We ran rVV10 on monoclinic Hf2NbTe6 (C2/m) and found that its volume is 30.7 Å³/atom. We ran mBEEF on Zn2TaNb3N8 (R-3m) and found that its volume is 11.9 Å³/atom. When Cs2LiSb (Cmcm) is calculated with HSE, the volume is 44.0 Å³/atom. When triclinic ZrZn2Al5 (P-1) is calculated with r²SCAN, the volume is 16.9 Å³/atom. When trigonal Sr3Zn2Ga (P-3m1) is calculated with GGA-PBEsol, the volume is 28.0 Å³/atom. When monoclinic ordered Hf0.5Zr0.5S2 (C2/m) is calculated with r2SCAN+D3(BJ), the volume is 22.5 Å³/atom. We ran PET-OMat-S (machine-learned potential) on AlB2-type yttrium diboride (P6/mmm) and found that its volume is 12.1 Å³/atom. Experimentally, it has a volume of 12.12 Å³/atom (diffraction). When tetragonal Nb4W5 (I4/mmm) is calculated with r²SCAN, the volume is 16.7 Å³/atom. We ran r2SCAN+D3(BJ)-ATM on YScCu (I4mm) and found that its volume is 22.2 Å³/atom. When RuIr (Pmma) is calculated with MACE-MPA-0 (machine-learned potential), the volume is 14.1 Å³/atom. When orthorhombic TiAl2 (Pmmn) is calculated with GGA-PBEsol, the volume is 16.3 Å³/atom. In the lab, TiAl2 (Cmmm) shows a volume of 16.09 Å³/atom (diffraction). We ran HSE on tetragonal Ba3LaIn4 (P4/mmm) and found that its volume is 36.8 Å³/atom. We ran r2SCAN+D4 on orthorhombic AgCu2Al2In2 (Amm2) and found that its volume is 17.0 Å³/atom. When trigonal V3CrAl2C2 (P3m1) is calculated with SevenNet-l3i5 (machine-learned potential), the volume is 11.9 Å³/atom. We ran SevenNet-l3i5 (machine-learned potential) on Pd4CoNi3Ge4 (I-42m) and found that its volume is 13.9 Å³/atom. When monoclinic ordered PbSnS0.5Se1.5 (C2/m) is calculated with PET-MAD-S 1.6 (machine-learned potential), the volume is 27.8 Å³/atom. We ran HSE on orthorhombic MgSc5Cu3Ni3 (Imm2) and found that its volume is 16.3 Å³/atom. We ran HSE on hexagonal TiHfZr7 (P-6m2) and found that its volume is 22.2 Å³/atom. When tetragonal CaMgCu (P4/nmm) is calculated with GGA-PBEsol, the volume is 22.5 Å³/atom. When orthorhombic Ti2V2Cu (Fmmm) is calculated with MACE-MPA-0 (machine-learned potential), the volume is 14.5 Å³/atom. When monoclinic LiYI4 (P2/m) is calculated with r2SCAN+D3(BJ), the volume is 37.1 Å³/atom. We ran GGA-PBEsol on orthorhombic ZrPtSi (Pnma) and found that its volume is 16.1 Å³/atom. Experiment gives ZrPtSi (Pnma) a volume of 16.17 Å³/atom (295 K, diffraction). When LiErS2 (R-3m) is calculated with PET-OMat-S (machine-learned potential), the volume is 20.0 Å³/atom. When SrV3O8 (C2/m) is calculated with SevenNet-l3i5 (machine-learned potential), the volume is 15.0 Å³/atom.